## MgCdSn2O6 (space group R3)
PET-MAD-S 1.6 (machine-learned potential) results
V/N: 12.1 Å³/atom

## CaFeBO4 (space group Ccc2)
DFT (r2SCAN) results
net spin moment: 0.00 μB per atom

## hexagonal La₂O₃
PW91 results
remark: without LO-TO splitting
highest-frequency Γ mode without LO–TO splitting: 435 cm⁻¹
measured: highest zone-centre phonon = 408 cm⁻¹ (single crystal, Raman spectroscopy)

## MgCd₃Zn₂O₆ (space group Cm)
DFT (PBE) results
a: 18.37 Å
lattice constant b: 3.442 Å
c lattice constant: 5.448 Å
crystallographic density Dx: 5.671 g/cm3
average distance from each atom to its closest neighbor: 2.064 Å
conventional unit cell angle β: 90.08 degrees